## AgGeTi [I4/mmm]
PET-OMat-S (machine-learned potential) results
bulk modulus B: 109 GPa

## O₂Sr [I4/mmm]
r²SCAN+rVV10 results
bulk modulus B: 92 GPa

## galena (PbS) [Fm-3m]
r2SCAN meta-GGA results
bulk modulus B: 58 GPa
experiment: bulk modulus 52.8 GPa

## S [Pm3̄m]
r²SCAN+rVV10 results
bulk modulus B: 95 GPa
experiment: S (orthorhombic, Fddd): bulk modulus 7.7 GPa

## AlN [F4̄3m]
optB86b-vdW results
bulk modulus B: 199 GPa
experiment: AlN (wurtzite, P63mc): bulk modulus 210 GPa (derived from measured elastic constants)

## Mo₂TaTi [Fm3̄m]
DFT (PBE) results
bulk modulus B: 200 GPa

## S₄SnZr [P3̄m1], on the lattice of TiSnS4
PBE+D3(BJ) results
bulk modulus B: 56 GPa

## cubic perovskite BaNbO₃ [Pm3̄m]
AM05 results
bulk modulus B: 182 GPa

## CSi [P3m1]
EDIP (force field) results
bulk modulus B: 226 GPa
experiment: CSi (3C, F-43m): bulk modulus 218 GPa (XRD)

## AlInN₅Sc₃ [C2/c]
PET-OMat-S (machine-learned potential) results
bulk modulus B: 197 GPa

## Al₂LaLuO₆ [P4/mmm]
SevenNet-0 (machine-learned potential) results
bulk modulus B: 198 GPa

## Cd₃Se₄Zn [P4̄3m]
PET-OMat-S (machine-learned potential) results
bulk modulus B: 46 GPa

## InGaAlAs3 [P3m1]
DFT (PBE) results
bulk modulus B: 56 GPa

## InN [Fm3̄m], on the lattice of YN
WC results
bulk modulus B: 88 GPa
experiment: unstrained InN (rocksalt, Fm-3m): bulk modulus 170 GPa

## OZn
DFT-LDA results
bulk modulus B: 158 GPa
experiment: bulk modulus 144 GPa (wurtzite, Voigt average from measured single-crystal stiffnesses)

## FePd [Pm3̄m]
EAM (force field) results
remark: not the ground state
bulk modulus B: 170 GPa

## Al₂As₂BiIn [P3m1]
r2SCAN meta-GGA results
bulk modulus B: 55 GPa

## CuInSe2 [Amm2]
MACE-MPA-0 (machine-learned potential) results
bulk modulus B: 46 GPa
experiment: CuInSe2 (I-42d): bulk modulus 72 GPa (X-ray diffraction in a diamond anvil cell)

## CdHgTe₂ [P4̄m2]
r²SCAN+D3(BJ) results
bulk modulus B: 43 GPa

## NbO₄Ru [Cmmm]
MACE-MPA-0 (machine-learned potential) results
bulk modulus B: 203 GPa

## MgO₂Zn [Pmn2₁]
DFT (PBE) results
bulk modulus B: 113 GPa

## CMo₂NTi₂ [Pm]
MACE-MPA-0 (machine-learned potential) results
bulk modulus B: 222 GPa

## fluorite-type H₂La [Fm3̄m]
DFT (PBE) results
bulk modulus B: 62 GPa
experiment: bulk modulus 66.7 GPa (at room temperature, by high-pressure x-ray diffraction)

## Ge₃Se₂SnTe₂ [C2/m]
MACE-MPA-0 (machine-learned potential) results
bulk modulus B: 49 GPa

## Ni3SeO6 [R3]
PET-OMat-S (machine-learned potential) results
bulk modulus B: 160 GPa

## Ga₂SeTe [P6̄m2]
r²SCAN+D3(BJ) results
bulk modulus B: 28 GPa

## O₂PbSnSr₆ [Fm3̄m], on the lattice of Ca6SnPbO2
DFT (PBE) results
bulk modulus B: 95 GPa

## Co₄Mn [R3̄m]
MACE-MPA-0 (machine-learned potential) results
bulk modulus B: 159 GPa

## BiFe₂O₆Ti [R3]
PET-OMat-S (machine-learned potential) results
remark: not the ground state
bulk modulus B: 139 GPa

## wurtzite InSb
SevenNet-0 (machine-learned potential) results
bulk modulus B: 37 GPa
experiment: InSb (F-43m): bulk modulus 48.31 GPa

## GeSc₄Te₇ [P3̄m1]
optB88-vdW results
bulk modulus B: 42 GPa

## BaFH [F4̄3m]
DFT-LDA results
bulk modulus B: 51 GPa